DFT results

Task: estimate the r²SCAN result for Zr30CoIn4CBi18 (P31m).
Answer: maximum on-site magnetic moment 0.74 Bohr magnetons, saturation magnetization 0.00 T, absolute DOS spin polarization at E_F 0.00 % and magnetic energy difference ΔE = E_other − E_FM (lowest-energy other order) -5.2 meV per magnetic atom

Task: estimate the r²SCAN result for MnAl2Ge (P4/nmm).
Answer: maximum on-site magnetic moment 3.11 Bohr magnetons, saturation magnetization 0.00 T, absolute DOS spin polarization at E_F 0.00 % and magnetic energy difference ΔE = E_other − E_FM (lowest-energy other order) -8 meV per magnetic atom

Q: What does r²SCAN give for Sc6Pd6CuAl16 (Immm) (remark: the magnetic order is undecided)?
A: The maximum on-site magnetic moment is 0.26 Bohr magnetons, the saturation magnetization is 0.08 T, the absolute DOS spin polarization at E_F is 16 % and the magnetic energy difference ΔE = E_other − E_FM (lowest-energy other order) is 0.0 meV per magnetic atom.

Task: estimate the r²SCAN result for Ti6Al2N (I4/mmm) (remark: the magnetic order is undecided).
Answer: maximum on-site magnetic moment 0.10 Bohr magnetons, saturation magnetization 0.06 T, absolute DOS spin polarization at E_F 48 % and magnetic energy difference ΔE = E_other − E_FM (lowest-energy other order) 0.0 meV per magnetic atom

Q: What does HSE give for InCu16La7O32 (P2)?
A: The maximum on-site magnetic moment is 0.71 Bohr magnetons, the saturation magnetization is 0.00 T and the magnetic energy difference ΔE = E_other − E_FM (lowest-energy other order) is -1 meV per magnetic atom.

Task: estimate the r²SCAN+U+rVV10 result for CrCuO4 (P-1).
Answer: maximum on-site magnetic moment 0.72 Bohr magnetons, saturation magnetization 0.00 T and magnetic energy difference ΔE = E_other − E_FM (lowest-energy other order) -6 meV per magnetic atom

Task: estimate the r²SCAN result for Ca2TaO4 (Pbca) (remark: the magnetic order is undecided).
Answer: maximum on-site magnetic moment 0.29 Bohr magnetons, saturation magnetization 0.00 T, absolute DOS spin polarization at E_F 0.00 % and magnetic energy difference ΔE = E_other − E_FM (lowest-energy other order) -0.2 meV per magnetic atom

Q: What does r²SCAN give for Co10BaAs6 (Pnma)?
A: The maximum on-site magnetic moment is 1.65 Bohr magnetons, the saturation magnetization is 0.00 T, the absolute DOS spin polarization at E_F is 0.00 % and the magnetic energy difference ΔE = E_other − E_FM (lowest-energy other order) is -6 meV per magnetic atom.

Task: estimate the HSE result for ReTa7Sr12O32 (P1) (remark: the magnetic order is undecided).
Answer: maximum on-site magnetic moment 0.83 Bohr magnetons and saturation magnetization 0.03 T

Q: What does r²SCAN+U give for MnLiKAs2O6 (P21)?
A: The maximum on-site magnetic moment is 4.06 Bohr magnetons, the saturation magnetization is 0.00 T and the magnetic energy difference ΔE = E_other − E_FM (lowest-energy other order) is -3 meV per magnetic atom.

Q: What does r²SCAN give for SnMnFe2 (P4/mmm)?
A: The maximum on-site magnetic moment is 3.38 Bohr magnetons, the saturation magnetization is 1.71 T, the absolute DOS spin polarization at E_F is 46 % and the magnetic energy difference ΔE = E_other − E_FM (lowest-energy other order) is 31 meV per magnetic atom.
As measured, SnMnFe2 (P63/mmc) has a saturation moment per atom of 1.468 μB (polycrystal, 10 K).

Q: What does r²SCAN give for AlCoCaSrO5 (P212121)?
A: The maximum on-site magnetic moment is 2.72 Bohr magnetons and the saturation magnetization is 0.00 T.

Q: What does r²SCAN+U give for WKO3 (Pm-3m)?
A: The maximum on-site magnetic moment is 0.38 Bohr magnetons, the saturation magnetization is 0.00 T, the absolute DOS spin polarization at E_F is 0.00 % and the magnetic energy difference ΔE = E_other − E_FM (lowest-energy other order) is -12 meV per magnetic atom.

Task: estimate the r²SCAN+D4 result for Ta2Sb3Se2S2 (P-1).
Answer: maximum on-site magnetic moment 0.29 Bohr magnetons, saturation magnetization 0.00 T, absolute DOS spin polarization at E_F 0.00 % and magnetic energy difference ΔE = E_other − E_FM (lowest-energy other order) -21 meV per magnetic atom

Q: What does r²SCAN give for Sn2Ir (Im-3m) (remark: the magnetic order is undecided)?
A: The maximum on-site magnetic moment is 0.29 Bohr magnetons, the saturation magnetization is 0.00 T, the absolute DOS spin polarization at E_F is 0.00 % and the magnetic energy difference ΔE = E_other − E_FM (lowest-energy other order) is -1.3 meV per magnetic atom.

Q: What does r²SCAN+rVV10 give for EuMg3(BF4)8 (P1) (remark: the magnetic order is undecided)?
A: The maximum on-site magnetic moment is 6.73 Bohr magnetons, the saturation magnetization is 0.16 T and the magnetic energy difference ΔE = E_other − E_FM (lowest-energy other order) is 0.0 meV per magnetic atom.

Q: What does r²SCAN give for MnKS2 (C2/c)?
A: The maximum on-site magnetic moment is 3.31 Bohr magnetons, the saturation magnetization is 0.00 T and the magnetic energy difference ΔE = E_other − E_FM (lowest-energy other order) is -177 meV per magnetic atom.

Q: What does r²SCAN+U give for FeNi14CaO16 (Cmmm)?
A: The maximum on-site magnetic moment is 3.42 Bohr magnetons, the saturation magnetization is 0.15 T and the magnetic energy difference ΔE = E_other − E_FM (lowest-energy other order) is -93 meV per magnetic atom.

Q: What does r²SCAN+U+rVV10 give for Mn2Ti2F15 (C2) (remark: the magnetic order is undecided)?
A: The maximum on-site magnetic moment is 3.25 Bohr magnetons, the saturation magnetization is 0.36 T and the magnetic energy difference ΔE = E_other − E_FM (lowest-energy other order) is 0.0 meV per magnetic atom.

Q: What does r²SCAN give for Ti3CrN4 (Pm-3m)?
A: The maximum on-site magnetic moment is 2.29 Bohr magnetons, the saturation magnetization is 0.37 T, the absolute DOS spin polarization at E_F is 5 % and the magnetic energy difference ΔE = E_other − E_FM (lowest-energy other order) is 34 meV per magnetic atom.

Q: What does r²SCAN give for Pd5Cs13C12 (R-3) (remark: the magnetic order is undecided)?
A: The maximum on-site magnetic moment is 0.04 Bohr magnetons and the saturation magnetization is 0.01 T.

Q: What does r²SCAN0 give for Al5MnF18 (P-1) (remark: the magnetic order is undecided)?
A: The maximum on-site magnetic moment is 3.28 Bohr magnetons and the saturation magnetization is 0.17 T.

Task: estimate the r²SCAN+U+rVV10 result for WVO5 (C2/m) (remark: the magnetic order is undecided).
Answer: maximum on-site magnetic moment 0.70 Bohr magnetons, saturation magnetization 0.13 T and magnetic energy difference ΔE = E_other − E_FM (lowest-energy other order) 0.0 meV per magnetic atom

Task: estimate the r²SCAN+U result for KCa6O8 (P4/nmm) (remark: the magnetic order is undecided).
Answer: maximum on-site magnetic moment 0.32 Bohr magnetons, saturation magnetization 0.06 T, absolute DOS spin polarization at E_F 93 % and magnetic energy difference ΔE = E_other − E_FM (lowest-energy other order) 0.0 meV per magnetic atom